Formula & Symmetry & System & Theory & Remark & Result & experiment \\
\hline
Ru2NiGa2 & I4mm & on the lattice of Ru2NiAl2 & DFT-r2SCAN & - & density of states within about 0.2 eV of the Fermi level 1.134 states/eV per atom & - \\
hexagonal CoAl₆Ge₂ & P-6 & -3% uniaxial strain along [11-20] & DFT-r2SCAN & - & density of states within about 0.2 eV of the Fermi level 0.317 states/eV per atom; energy relative to the unstrained cell 3.933 meV/atom; uniaxial stress, positive in tension -2.123 GPa & - \\
trigonal Sn₃S₄Te₂ & P3m1 & - & r²SCAN+D3(BJ) & - & density of states within about 0.2 eV of the Fermi level 0.264 states/eV per atom & - \\
hexagonal BaAuP & P-6m2 & +0.5% uniaxial strain along [0001] & DFT-PBEsol & - & density of states within about 0.2 eV of the Fermi level 0.171 states/eV per atom; energy relative to the unstrained cell 0.173 meV/atom; uniaxial stress, positive in tension 0.380 GPa & - \\
orthorhombic Zr₃Fe₂Cu & Cmmm & +1% biaxial strain in the (001) plane & AM05 & - & density of states within about 0.2 eV of the Fermi level 0.703 states/eV per atom & - \\
cubic MnGa₄ & Im-3m & - & DFT-HSE06 & not the ground state & density of states within about 0.2 eV of the Fermi level 0.223 states/eV per atom; spin polarisation near the Fermi level 64.46 %; largest spin moment on one atom 1.589 μB & ordered moment 0.8 μB (cubic PtHg4 type, for Mn, 1.5 K, neutron powder diffraction) \\
orthorhombic ScZr₇ & Immm & - & DFT-PBEsol & - & density of states within about 0.2 eV of the Fermi level 0.801 states/eV per atom & - \\
trigonal Ge₆SiC & P3m1 & - & mBEEF & - & density of states within about 0.2 eV of the Fermi level 0.056 states/eV per atom & - \\
CaAuSb & P63mc & - & rVV10 & - & density of states within about 0.2 eV of the Fermi level 0.087 states/eV per atom & - \\
tetragonal Cu₅Zn₄Sn & P4/mmm & - & HISS & - & density of states within about 0.2 eV of the Fermi level 0.212 states/eV per atom & - \\
tetragonal VCuGa₂ & P4/mmm & - & N12 & - & density of states within about 0.2 eV of the Fermi level 0.345 states/eV per atom; mean Fermi velocity 4.243 10⁵ m/s; shear modulus (Hill average) 78.23 GPa; Young's modulus (Hill average) 199.0 GPa; elastic constant C11 233.4 GPa; elastic constant C12 96.19 GPa & - \\
orthorhombic ZrTiTa₂N₄ & Pmm2 & - & SCAN & - & density of states within about 0.2 eV of the Fermi level 0.335 states/eV per atom & - \\